Task: estimate the SevenNet-0 (machine-learned potential) result for GeTiN2O (I4mm).
Answer: shear modulus (Hill average) 39.57 GPa, Young's modulus (Hill average) 109.4 GPa, elastic constant C11 199.7 GPa, elastic constant C12 175.2 GPa, elastic constant C13 108.3 GPa and elastic constant C33 224.5 GPa

Q: What does SG4 give for As2 P1 Sc6 Se3 (C2/m, No. 12)?
A: The energy of formation is -1.6 eV/atom.

Task: estimate the r2SCAN meta-GGA result for zincblende magnesium telluride (uniaxially strained by +2% along [001]).
Answer: lowest optical phonon at the zone centre (negative if imaginary) 235.1 cm⁻¹, mean electronic relative permittivity 4.958, long-wavelength refractive index (mean over directions) 2.227 and birefringence (extraordinary less ordinary index) 0.010

Task: estimate the DFT (PBEsol) result for ordered In0.4Ga0.6P0.6As0.4 (R3m, No. 160).
Answer: energy of formation -0.3 eV/atom

Task: estimate the r2SCAN0 result for Hf1 N2 O1 Zr1 (I4mm, No. 107) (at p = 12 GPa).
Answer: calculated smallest direct gap 4.396 eV

Task: estimate the PBEsol+D3 result for ordered CsNa1.5Li0.5As0.5P0.5 (Pm, No. 6).
Answer: energy of formation -0.5 eV/atom

Q: What does DFT (PBEsol) give for Hg2 Mg1 S1 Se2 (Cmc2_1, No. 36)?
A: The energy of formation is -0.6 eV/atom.

Q: What does HSE06 hybrid DFT give for Al3 C1 Hf6 N2 (C2/m, No. 12)?
A: The volume is 16 Å³/atom.

Q: What does r2SCAN meta-GGA give for ordered Mg0.4Zn0.2Cd0.4O (Imm2, No. 44)?
A: The hole mass (harmonic mean over directions) is 1.268 m_e, the highest zone-centre vibration of the computed cell is 577.9 cm⁻¹ and the energy of mixing from Mg2Zn3O5 and Mg2Cd3O5 in the Imm2 structure is 1.047 meV/atom.

Q: What does optB88-vdW give for CdI2-type silicon disulfide?
A: The lowest optical phonon at the zone centre (negative if imaginary) is 229.3 cm⁻¹.

Q: What does DFT (PBEsol) give for LaScCu2O2Te2 (P4mm)?
A: The mean electron mass is 0.88 m_e.

Task: estimate the PET-OMat-S (machine-learned potential) result for Al1 Co1 Cu1 W1 (P4mm, No. 99).
Answer: bulk modulus 185 GPa

Task: estimate the PET-MAD-S 1.6 (machine-learned potential) result for Mo4 Nb3 W1 (P4/mmm, No. 123).
Answer: shear modulus (Hill average) 75.12 GPa, Young's modulus (Hill average) 195.9 GPa, elastic constant C11 305.0 GPa, elastic constant C12 100.3 GPa, elastic constant C13 98.36 GPa and elastic constant C33 297.2 GPa

Q: What does DFT-LDA give for Ru1 Si1 Ti1 (P-62m, No. 189)?
A: The density of states within about 0.2 eV of the Fermi level is 0.647 states/eV per atom.

Q: What does r2SCAN meta-GGA give for As2 In3 N1 (P3m1, No. 156) ((10-10) in-plane biaxial strain of +1%)?
A: The volume is 24 Å³/atom.

Task: estimate the r2SCAN meta-GGA result for dihafnium silicide (I4/mcm, No. 140) ((001) in-plane biaxial strain of -1.2%).
Answer: density of states within about 0.2 eV of the Fermi level 0.372 states/eV per atom, energy relative to the unstrained cell 5.606 meV/atom and mean in-plane stress, positive in tension -4.025 GPa

Task: estimate the DFT-LDA result for In2Sn2BiSb (P-4m2).
Answer: calculated band gap 0.0 eV

Task: estimate the PET-OMat-S (machine-learned potential) result for Hf3 In1 Zn2 (P4/mmm, No. 123).
Answer: volume 19 Å³/atom

As measured, Au1 In1 Y1 (P-62m) has a volume of 22.24 Å³/atom (diffraction).
Task: estimate the PET-MAD-S 1.6 (machine-learned potential) result for Au1 In1 Y1 (P-62m, No. 189).
Answer: volume 23 Å³/atom

Q: What does HISS give for P1 S1 Zr1 (P4/nmm, No. 129)?
A: The calculated band gap is 0.0 eV.

Q: What does HSE06 hybrid DFT give for Ge2Si2C (R3m) (-1.2% biaxial strain in the (0001) plane)?
A: The volume is 17 Å³/atom.

Experiment gives SrZnO2 (Pnma) a volume of 13.90 Å³/atom (diffraction).
Task: estimate the BLYP result for strontium zinc oxide (Cmcm, No. 63).
Answer: volume 15 Å³/atom

Q: What does r2SCAN meta-GGA give for B2 Ba1 O6 Sr1 Zn1 (Cm, No. 8)?
A: The energy of formation is -2.7 eV/atom.

Q: What does DFT (PBEsol) give for HfNb3S6 (R-3)?
A: The mean electron mass is 0.42 m_e.

When unstrained Nb (phase not stated) is measured, the density is 8600 kg/m³ (100 K).
Q: What does DFT (PBEsol) give for Nb (Fddd) (-0.75% biaxial strain in the (010) plane)?
A: The lattice constant a is 2.712 Å, the lattice constant b is 5.388 Å, the lattice constant c is 9.709 Å, the density is 8.699 g/cm³, the mean distance to the nearest neighbour is 2.712 Å and the shortest distance from Nb to its first shell of neighbours is 2.712 Å.

Q: What does r2SCAN meta-GGA give for CaLuRh2 (P4/mmm)?
A: The volume is 19 Å³/atom.

Task: estimate the MS0 result for Co1 Fe7 N2 (I4/mmm, No. 139) (remark: doubtful: it includes the strain energy of another functional's geometry).
Answer: energy of formation 0.0 eV/atom

Task: estimate the r2SCAN+SOC result for Al2 K2 Po3 Te1 (Fmm2, No. 42).
Answer: energy of formation -0.7 eV/atom

Q: What does r2SCAN+rVV10 give for ordered Ti1.5Zr1.5Au (R32, No. 155)?
A: The density of states within about 0.2 eV of the Fermi level is 0.881 states/eV per atom.

Task: estimate the r2SCAN meta-GGA result for rhombohedral BiAlO3 ((11-20) in-plane biaxial strain of +1.6%).
Answer: strain normal to the (11-20) plane -0.678 %

Task: estimate the r2SCAN meta-GGA result for As1 Mg1 P1 Pb1 (I2_12_12_1, No. 24).
Answer: energy of formation -0.2 eV/atom

Task: estimate the PET-OMat-S (machine-learned potential) result for Ag1 Au3 La2 Si4 (C222, No. 21).
Answer: transverse speed of sound in a polycrystal 2.370 km/s and elastic Debye temperature 291.1 K